Computed values

Crystal & Symmetry & Method & Remark & K/G & Compressional wave velocity [km s⁻¹] & Transverse sound velocity [km s⁻¹] & Average acoustic velocity [km s⁻¹] & Debye temperature [K] & Lower limit of lattice thermal conductivity [W/(m K)] & measured \\
\hline
ZnC & No. 164 & r2SCAN+rVV10 & metallic, and in good metals electrons carry most of the heat & 1.55 & 5.75 & 3.38 & 3.75 & 478 & 1.3 & - \\
Ba2Au4Ga3Si & No. 115 & r2SCAN meta-GGA & metallic, and in good metals electrons carry most of the heat & 3.06 & 3.22 & 1.53 & 1.73 & 182 & 0.44 & - \\
Al2TeSe4 & No. 87 & r2SCAN+rVV10 & - & 1.10 & 3.62 & 2.32 & 2.55 & 256 & 0.53 & - \\
BaSnVF6 & No. 1 & r2SCAN+U & - & 2.33 & 3.55 & 1.85 & 2.07 & 249 & 0.66 & - \\
wurtzite mercuric telluride & - & r2SCAN+rVV10 & - & 3.35 & 2.76 & 1.28 & 1.44 & 131 & 0.28 & HgTe (F-43m): longitudinal speed of sound = 2.76 km/s (298 K); HgTe (cubic, F-43m): Debye temperature = 143 K \\
Y4IrTe2Se & No. 10 & r2SCAN+rVV10 & metallic, and in good metals electrons carry most of the heat & 1.86 & 4.14 & 2.31 & 2.58 & 256 & 0.54 & - \\
Ba3Au2Ga4 & No. 12 & r2SCAN meta-GGA & metallic, and in good metals electrons carry most of the heat & 2.48 & 3.17 & 1.62 & 1.82 & 177 & 0.38 & - \\
TaIrSi & No. 62 & r2SCAN meta-GGA & metallic, and in good metals electrons carry most of the heat & 2.00 & 5.54 & 3.03 & 3.38 & 411 & 1.1 & - \\
SrInAs & No. 62 & r2SCAN+rVV10 & metallic, and in good metals electrons carry most of the heat & 1.80 & 3.77 & 2.13 & 2.37 & 230 & 0.47 & - \\
NdAu3Al7 & No. 167 & r2SCAN meta-GGA & metallic, and in good metals electrons carry most of the heat & 1.55 & 5.19 & 3.05 & 3.38 & 383 & 0.91 & - \\
ScNiPtIn & No. 216 & r2SCAN meta-GGA & metallic, and in good metals electrons carry most of the heat & 3.19 & 4.43 & 2.08 & 2.34 & 275 & 0.74 & - \\
BaCaInGa & F-43m & r2SCAN meta-GGA & metallic, and in good metals electrons carry most of the heat & 1.91 & 3.36 & 1.87 & 2.08 & 196 & 0.40 & - \\
Hf2S3 & Cc & r2SCAN meta-GGA & metallic, and in good metals electrons carry most of the heat & 1.60 & 4.66 & 2.72 & 3.02 & 332 & 0.76 & - \\
Mg4IrIn3 & No. 123 & r2SCAN meta-GGA & metallic, and in good metals electrons carry most of the heat & 2.59 & 3.72 & 1.88 & 2.10 & 228 & 0.55 & - \\
ScMn6GaGe5 & P-6m2 & r2SCAN meta-GGA & metallic, and in good metals electrons carry most of the heat & 1.42 & 5.93 & 3.58 & 3.95 & 485 & 1.2 & - \\
Dy2PtAl6Si4 & No. 166 & r2SCAN meta-GGA & metallic, and in good metals electrons carry most of the heat & 1.70 & 5.64 & 3.24 & 3.60 & 399 & 0.93 & - \\
Ga2S3 & Cm & r2SCAN+rVV10 & - & 1.56 & 4.02 & 2.36 & 2.62 & 272 & 0.59 & - \\
C6H3O3NI2 & No. 2 & r2SCAN+rVV10 & - & 1.87 & 2.83 & 1.58 & 1.76 & 217 & 0.57 & - \\
W3Mn20C6 & No. 166 & r2SCAN meta-GGA & metallic, and in good metals electrons carry most of the heat & 1.43 & 5.50 & 3.31 & 3.66 & 493 & 1.4 & - \\
C10H26O6P2Sn & No. 2 & r2SCAN+rVV10 & - & 1.83 & 3.32 & 1.87 & 2.08 & 297 & 0.91 & - \\
Ca2MgZn9 & No. 166 & r2SCAN meta-GGA & metallic, and in good metals electrons carry most of the heat & 2.69 & 4.20 & 2.10 & 2.35 & 269 & 0.69 & - \\
Ti3PtC & No. 74 & r2SCAN meta-GGA & metallic, and in good metals electrons carry most of the heat & 1.92 & 6.32 & 3.50 & 3.90 & 480 & 1.3 & - \\
Zr5Si2Sb & No. 140 & r2SCAN meta-GGA & metallic, and in good metals electrons carry most of the heat & 1.70 & 5.91 & 3.40 & 3.77 & 412 & 0.95 & - \\
Zr2VTe4 & C2/m & r2SCAN+rVV10 & metallic, and in good metals electrons carry most of the heat & 1.47 & 4.02 & 2.40 & 2.66 & 267 & 0.56 & - \\
LaYNi4In2 & No. 25 & r2SCAN meta-GGA & metallic, and in good metals electrons carry most of the heat & 2.31 & 4.27 & 2.24 & 2.50 & 282 & 0.70 & - \\
MgAg8In2 & No. 12 & r2SCAN meta-GGA & metallic, and in good metals electrons carry most of the heat & 4.22 & 3.54 & 1.50 & 1.70 & 192 & 0.53 & - \\
ZrTaN3 & No. 62 & r2SCAN meta-GGA & - & 2.09 & 6.68 & 3.61 & 4.03 & 544 & 1.6 & - \\
HfTi6Mn2 & No. 12 & r2SCAN meta-GGA & metallic, and in good metals electrons carry most of the heat & 2.17 & 5.72 & 3.05 & 3.41 & 403 & 1.0 & - \\
gadolinium zirconate & No. 12 & r2SCAN meta-GGA & - & 4.16 & 5.01 & 2.14 & 2.41 & 281 & 0.79 & Gd2Zr2O7 (Fd-3m): Debye temperature = 513.3 K (from elastic constants, ultrasonic pulse-echo); Gd2Zr2O7 (alloy, Fm-3m): longitudinal speed of sound = 6.026 km/s (98.25% dense, ultrasonic reflection), transverse speed of sound = 3.371 km/s (98.25% dense, ultrasonic reflection), mean speed of sound = 3.752 km/s (98.25% dense, ultrasonic reflection) \\
HfRuIrZn & No. 47 & r2SCAN meta-GGA & metallic, and in good metals electrons carry most of the heat & 2.74 & 4.67 & 2.31 & 2.60 & 312 & 0.84 & - \\
orthorhombic praseodymium scandium oxide & - & r2SCAN meta-GGA & - & 1.96 & 6.99 & 3.85 & 4.29 & 541 & 1.5 & - \\
Sc2Ir5InB2 & No. 127 & r2SCAN meta-GGA & metallic, and in good metals electrons carry most of the heat & 2.20 & 5.16 & 2.75 & 3.07 & 379 & 1.0 & - \\